Simulation summary

At the optB86b-vdW level, I8BrCl3 (P1) (remark: doubtful) shows a hole effective mass (harmonic mean over directions) of 0.832 m_0.
At the r2SCAN meta-GGA level, Si₃Ge₁₁ (R3m) shows a hole effective mass (harmonic mean over directions) of 0.103 m_0.
According to DFT (PBEsol), half-Heusler CoTiSb (+1.5% biaxial strain in the (001) plane, other dimensions held) has a hole effective mass (harmonic mean over directions) of 0.775 m_0, a strain energy per atom of 7.885 meV atom⁻¹ and an avg. in-plane stress (+ = tension) of 5.240 GPa. Experiment gives unstrained CoTiSb (half-Heusler C1b, F-43m) a hole mass of 0.59 m_e (single crystal, light holes, ARPES).
According to HLE16, CsKAgAs (cesium potassium silver arsenide) (Ama2) (remark: doubtful) has a hole effective mass (harmonic mean over directions) of 3.687 m_0.
At the LDA+SOC level, Sc₂SiGeSe₆ (R3) shows a hole effective mass (harmonic mean over directions) of 0.416 m_0.
According to rMGGAC, NaLi3O2 (P-4m2) (remark: doubtful) has a hole effective mass (harmonic mean over directions) of 1.923 m_0.
According to r2SCAN meta-GGA, NaTlS (sodium thallium sulfide) (P3m1) has a hole effective mass (harmonic mean over directions) of 0.818 m_0.
At the DFT (PBEsol) level, Sc₃Cd₃P₃SeS₂ (Cm) (remark: doubtful) shows a hole effective mass (harmonic mean over directions) of 1.739 m_0.
According to DFT-LDA, LiN3 (R-3m) (remark: doubtful) has a hole effective mass (harmonic mean over directions) of 1.889 m_0.
At the r2SCAN+rVV10 level, TiZrS₂Se₂ (P3m1) shows a hole effective mass (harmonic mean over directions) of 0.192 m_0.
According to DFT (PBEsol), ordered In₀.₈Al₀.₂P (I-4) has a hole effective mass (harmonic mean over directions) of 0.183 m_0, a Hill-averaged shear modulus GH of 34.68 GPa, a polycrystalline Young's modulus (Hill) of 89.43 GPa, an elastic stiffness constant C11 of 109.5 GPa and an elastic stiffness constant C12 of 47.11 GPa.
At the r2SCAN meta-GGA level, VLa₂AsO₈ (I-4m2) (remark: doubtful) shows a hole effective mass (harmonic mean over directions) of 1.707 m_0.
At the DFT (PBEsol) level, KNaSe (P4/nmm) (remark: doubtful) shows a hole effective mass (harmonic mean over directions) of 1.284 m_0.
At the r2SCAN meta-GGA level, NaBeAs (sodium beryllium arsenide) (P4/nmm) shows a hole effective mass (harmonic mean over directions) of 0.307 m_0.
According to SCAN, Sc₂Se₃ (scandium selenide) (P2₁/m) has a hole effective mass (harmonic mean over directions) of 0.509 m_0.
At the DFT-LDA level, Cd₃MgSe₂Te₂ (Cmm2) shows a hole effective mass (harmonic mean over directions) of 0.201 m_0.
According to WC, Ca₃SbBr₃ (Pm-3m) has a hole effective mass (harmonic mean over directions) of 0.313 m_0.
According to MS-PBEl, In3AlS6 (R3) has a hole effective mass (harmonic mean over directions) of 0.718 m_0.
At the r2SCAN+D3(BJ) level, TeAsI (P3m1) shows a hole effective mass (harmonic mean over directions) of 0.507 m_0.
At the DFT (PBEsol) level, MgAg₂SiO₄ (C2/m) (remark: doubtful) shows a hole effective mass (harmonic mean over directions) of 0.938 m_0.
According to r2SCAN meta-GGA, Al₄InSbP₄ (Cm) has a hole effective mass (harmonic mean over directions) of 0.345 m_0, a maximum zone-centre vibrational frequency of the computational cell of 439.1 1/cm and an enthalpy of mixing ΔH_mix from the Cm end members InAl₄Sb₅ and InAl₄P₅ of 38.87 meV atom⁻¹.
According to r2SCAN meta-GGA, CsLi2AsBr6 (R-3) has a hole effective mass (harmonic mean over directions) of 2.568 m_0.
According to TASK, BeZnCd2S4 (P-42m) has a hole effective mass (harmonic mean over directions) of 0.539 m_0.
According to DFT (PBEsol), Ba₃SrAsBiO (Imm2) has a hole effective mass (harmonic mean over directions) of 0.188 m_0, a Hill-averaged shear modulus GH of 20.95 GPa, a polycrystalline Young's modulus (Hill) of 53.14 GPa, a maximum zone-centre vibrational frequency of the computational cell of 275.3 1/cm, an enthalpy of mixing ΔH_mix from the I4mm end members Sr₄AsBiO and Ba₄AsBiO of -10.82 meV atom⁻¹ and a Poisson's ratio from the Hill-averaged bulk and shear moduli of 0.268.
According to DFT (PBEsol), LuRb₂SbTe₄ (P2/m) (remark: doubtful) has a hole effective mass (harmonic mean over directions) of 0.361 m_0.
At the r2SCAN+D3(BJ)-ATM level, CuMg₂AlS₄ (copper magnesium aluminum sulfide) (I-42m) (remark: doubtful) shows a hole effective mass (harmonic mean over directions) of 1.742 m_0.
According to DFT (PBEsol), Zn₂Cd₄SeS₃Te₂ (C2) (remark: doubtful) has a hole effective mass (harmonic mean over directions) of 0.196 m_0.
At the BEEF-vdW level, AuBa₂O₂Br (R-3m) (remark: doubtful) shows a hole effective mass (harmonic mean over directions) of 4.926 m_0.
According to DFT (PBEsol), CoCrO₃ (cobalt chromium oxide) (R-3) (remark: doubtful: the gap is so narrow that the bands may be inverted) has a hole effective mass (harmonic mean over directions) of 4.151 m_0.
According to TM, KLiCdTe₂ (potassium lithium cadmium telluride) (P3m1) has a hole effective mass (harmonic mean over directions) of 0.454 m_0.
According to mBEEF, LaAlSeS (Pm) (remark: doubtful) has a hole effective mass (harmonic mean over directions) of 1.167 m_0.
According to r2SCAN meta-GGA, Mg2SiSe4 (I-42m) (remark: doubtful) has a hole effective mass (harmonic mean over directions) of 0.978 m_0.